Simulation summary

CsLiCl$_2$ (space group P4/nmm, #129) by LDA → formation energy -2.1 eV/atom
LaGaAl (space group P-6m2, #187) by r2SCAN → resistivity from phonons at 300 K (in the basal plane) 36.16 μΩ cm, resistivity from phonons at 300 K (along c) 66.31 μΩ cm, electron-phonon coupling constant λ 0.526, electrons' mean free path at 300 K 4.668 nm
AgAlSeTe (space group I2$_1$2$_1$2$_1$, #24) by PBEsol → transverse speed of sound in a polycrystal 1.812 km/s, elastic Debye temperature 202.5 K
V6CN5 (space group P-3m1) by LDA → computed band gap 0.0 eV
NiAu$_3$In$_2$ (space group P-3m1, #164) by SCAN+rVV10 → density of states within about 0.2 eV of the Fermi level 0.323 states/eV per atom
VHf$_2$NbC$_4$ (space group Pmmm, #47) by PBEsol → formation energy -0.7 eV/atom
H$_3$SBr (space group R3m, #160), under uniaxial strain of +3% in the [1-100] direction by rVV10 (remark: without LO-TO splitting) → highest zone-center phonon 2124 cm-1
Li$_5$Ag$_3$ (space group Cmmm, #65) by MVS → density of states within about 0.2 eV of the Fermi level 0.334 states/eV per atom
stannite Cu2HgGeS4 (space group I-42m), -0.75% uniaxial strain along [110] by PBEsol → volume 19 Å³/atom [expt.: unstrained Cu2HgGeS4 (I-42m): volume 19.84 Å³/atom (diffraction)]
Ba$_2$AsI (space group R-3m, #166) by SG4 → volume 40 Å³/atom
zinc-blende GaAs (space group F-43m) by r2SCAN → formation energy -0.5 eV/atom [expt.: formation enthalpy -71 kJ/mol (298 K)]
Zn$_2$SSe (space group I-42d, #122), (110) in-plane biaxial strain of -0.5% by Stillinger-Weber (force field) (remark: without LO-TO splitting) → highest zone-center phonon 447 cm-1
Mg$_3$SSe$_2$ (space group P3m1, #156) by PBEsol → elastic Debye temperature 262.8 K
Hg$_4$TeSe$_3$ (space group P-43m, #215) by PET-OMat-S (machine-learned potential) → bulk modulus 40 GPa
ErAuCu4 (space group F-43m), +2.4% biaxial strain in the (001) plane by PBEsol → volume 15 Å³/atom
Ag$_2$Se (space group Cmcm, #63) by r2SCAN → density of states within about 0.2 eV of the Fermi level 0.118 states/eV per atom, energy relative to the P212121 structure 52.56 meV/atom